DFT results

- xenon difluoride (space group I4/mmm), P = 2 GPa: B1WC theoretical smallest direct gap 4.215 eV
- tantalum ditelluride (space group R-3m): BEEF-vdW volume 28.8 Å³ per atom [experiment: TaTe2 (C2/m): volume = 26.32 Å³/atom (diffraction)]
- CoFe8Pd3 (space group P2/m): HSEsol volume 13.1 Å³ per atom
- TiIrCuAl5 (space group P3m1): LDA (remark: doubtful: it includes the strain energy of another functional's geometry) formation energy -0.44 eV per atom
- NiBiF5 (space group C2/c), FM configuration: HSE06 theoretical band gap 5.10 eV
- full-Heusler TiFe2Ge (space group Fm-3m): r2SCAN formation energy -0.31 eV per atom
- MgAl2HfO6 (space group P-3m1): r2SCAN+D3(BJ) formation energy -3.29 eV per atom
- NaAg2AlF6 (space group Fm-3m), P = 3 GPa: PET-OMat-S (machine-learned potential) volume 12.5 Å³ per atom
- ordered Zr1.5Ti1.5Ir (space group R32): PBEsol density of states within about 0.2 eV of the Fermi level 1.284 states/eV per atom
- AgFe2SbTe4 (space group Fmm2): LDA (remark: not the ground state) theoretical band gap 0.00 eV
- Rh6CoNiAl8 (space group I4/mmm): r2SCAN volume 12.8 Å³ per atom
- TaAu (space group Cmme): HSE06 theoretical band gap 0.00 eV
- In4SiS4 (space group Cc), under uniaxial strain of +2% in the [010] direction: PBEsol mean electron effective mass 0.24 electron masses
- CaZnGe (space group P63/mmc): r2SCAN formation energy -0.62 eV per atom
- Mg4YSe5 (space group I4/mmm): PBEsol density of states within about 0.2 eV of the Fermi level 0.201 states/eV per atom
- molybdenum mononitride (space group Pnma): r2SCAN lattice constant a 5.633 Å, lattice constant b 2.855 Å, lattice constant c 5.022 Å, density 9.043 g/cm³, mean distance to the nearest neighbour 2.153 Å [experiment: MoN (hexagonal): density = 9.2 g/cm³ (298 K)]